DFT results

| compound | symmetry | system | functional | calculated band gap [eV] | measured |
|---|---|---|---|---|---|
| NaLiAu2Pb2Te4 | P2, no. 3 | - | GLLB-SC | 1.6 | - |
| diphosphorus trisulfide | Pnma, no. 62 | - | evGW@r2SCAN | 1.5 | - |
| TaNb2Au6 | R-3m | at 4 GPa | HSE06 | 0.0 | - |
| AlInN2 | Pmn21 | - | HSE06 | 2.2 | Al0.5In0.5N (alloy, wurtzite, P63mc): optical gap 2.56 eV (film, sputtered on sapphire, degenerate n-type 10^20-10^21 cm-3, Burstein-Moss shifted) |
| LiZrPtGa | F-43m, no. 216 | biaxially strained by +4.5% in the (001) plane | DD-PBE0 | 1.4 | - |
| CdTiN2 | R-3m, no. 166 | in the unit cell of CdHfN2 | N12-SX | 1.7 | - |
| IrZnIn2 | P63/mmc, no. 194 | - | HSE06 | 0.0 | - |
| Cs2SnCl2I2 | I4/mmm | - | r2SCAN+rVV10 | 1.8 | optical gap 2.62 eV |
| manganese metasilicate | R-3, no. 148 | - | HSE06 | 5.3 | - |
| Zn3Se2S | Cmc21 | - | DSH | 3.2 | - |
| Zr2SiAsTe2 | P-4m2, no. 115 | biaxially strained by +2.25% in the (001) plane | BEEF-vdW | 0.0 | - |
| ordered AlP0.5Sb0.5 | P3m1, no. 156 | +3% strain along the [11-20] axis, no transverse cell relaxation | revPBE0 | 1.4 | - |